DFT results

- FePt3Ni3 (R3m), (11-20) surface, 5.3 Å film: DFT (PBEsol) net magnetic moment μ 0.87 μB per atom
- (010)-oriented Co<sub>2</sub>Pt<sub>2</sub>NiAl surface (C2/m, No. 12), 3.7-Å-thick slab: r²SCAN+rVV10 density of states within about 0.2 eV of the Fermi energy 0.869 states/eV per atom, spin polarization around the Fermi energy -62.15 %, highest spin moment of any atom 2.067 μB
- (101)-oriented TiNb<sub>2</sub> surface (I4/mmm, No. 139), 12.4-Å-thick slab: DFT-LDA work function 3.84 eV
- In<sub>6</sub>P<sub>4</sub>AsSb (C2, No. 5): DD-r²SCANH calculated widest band gap in the vicinity of the Fermi level 0.960 eV, calculated HOMO-LUMO energy gap ΔE<sub>HL</sub> 0.960 eV
- CoB (Pnma): rev-vdW-DF2 calculated bandgap energy 0.00 eV; vs experiment: band gap 0 eV (a metal, no gap)
- Rh4InSn6 (I-42m), (100) surface, 10.3 Å film: HSE06 hybrid DFT calculated bandgap energy 0.00 eV
- Sc<sub>2</sub>BiSbTe<sub>6</sub> (Pm, No. 6), 2D slab, 2L: r²SCAN+rVV10 calculated bandgap energy 0.15 eV
- IrCuAl<sub>2</sub> (Fm-3m, No. 225), neutral antisite iridium on the copper sublattice (Ir<sub>Cu</sub>), supercell size: 32 atoms: r²SCAN+rVV10+SOC density of states within about 0.4 eV of the Fermi energy 0.314 states/eV per atom
- VN (I41md): r²SCAN+rVV10 cell volume per atom 8.4 Å^3/atom; vs experiment: VN (Fm-3m): volume 8.82 Å³/atom (293 K, diffraction)
- In8P3As5 (R3m), neutral P vacancy (site 1 of 3), 48-atom cell, from the pure elements: DFT (PBEsol) E<sub>form</sub> 2.34 eV
- (100)-oriented MnFeCoNi surface (I-4m2, No. 119), 3.5-Å-thick slab: MEAM (force field) surface energy 1.94 J/m^2
- Sb<sub>4</sub>O<sub>5</sub>Cl<sub>2</sub> (P2<sub>1</sub>/c, No. 14), sulfur substitutional on chlorine (S<sub>Cl</sub>), 1 in every 8 substituted: r²SCAN+rVV10 (remark: doubtful: it includes the strain energy of another functional's geometry) substitution energy 2.33 eV
- Ag<sub>6</sub>Ni<sub>2</sub>RhAu<sub>3</sub> (Cmmm, No. 65): DFT (PBEsol) bulk modulus B 154 GPa
- (11-20)-oriented CuGePS surface (R3m, No. 160), 7.5-Å-thick slab: HISS (remark: doubtful: it includes the strain energy of another functional's geometry) surface energy 0.70 J/m^2
- (101)-oriented Ti<sub>3</sub>Ru<sub>2</sub>Pt surface (P4/mmm, No. 123), 5.9-Å-thick slab: r2SCAN meta-GGA mean nearest-neighbour distance 2.486 Å, distance between the top and bottom atomic planes of the slab 4.489 Å, minimum nearest-neighbour distance 2.420 Å
- KNbO3 (Fd-3m), Cs substituting for K, 1 in 8: HSE06 hybrid DFT unit-cell parameter a 10.59 Å, mean dopant-site bond length (CN = 6) 2.805 Å, volumetric strain based on volume per atom 0.994 %
- Ti<sub>2</sub>Rh<sub>5</sub>Si (Pbam, No. 55), neutral vacant titanium site (Va<sub>Ti</sub>), relative to the pure elements, supercell of 32 atoms: OFR2 (remark: doubtful: it includes the strain energy of another functional's geometry) E<sub>form</sub> 3.91 eV
- (110)-oriented BaPdS<sub>2</sub> surface (Cmcm, No. 63), 17.0-Å-thick slab: r2SCAN meta-GGA VBM depth below vacuum 3.45 eV
- copper molybdate-III, lithium substitutional on molybdenum (Li<sub>Mo</sub>), 1 in every 4 substituted: r²SCAN+rVV10 (remark: not the ground state) total magnetization of the cell 3 μB, highest spin moment of any atom 0.989 μB
- BaSrSbCl (R3m, No. 160): r2SCAN meta-GGA (remark: doubtful) electron band mass 0.45 m0
- Al5InGa2Te2Se6 (Pm): rev-vdW-DF2 directional harmonic mean hole mass ⟨1/m<sub>h</sub>*⟩⁻¹ 0.314 m0, In<sub>3</sub>GaTeSe<sub>3</sub>–Al<sub>3</sub>GaTeSe<sub>3</sub> mixing energy (R3m endmembers as reference) -2.216 meV atom⁻¹
- HfZrTaS6 (P3m1), Bi substituting for Ta, 1 in 4: DFT (PBEsol) density of states within about 0.4 eV of the Fermi energy 0.204 states/eV per atom
- (11-20)-oriented BiGaO<sub>3</sub> surface (R-3, No. 148), 10.3-Å-thick slab: r2SCAN meta-GGA surface energy 0.68 J/m^2
- Sn2Ge2SSe7 (Pm), Al substituting for Ge (next to 2 S and 4 Se), 1 in 4: r²SCAN+D3(BJ) (remark: doubtful: it relaxed to a cell whose proportions differ from the given one's by over 8%) calculated widest band gap in the vicinity of the Fermi level 0.285 eV, calculated HOMO-LUMO energy gap ΔE<sub>HL</sub> 0.000 eV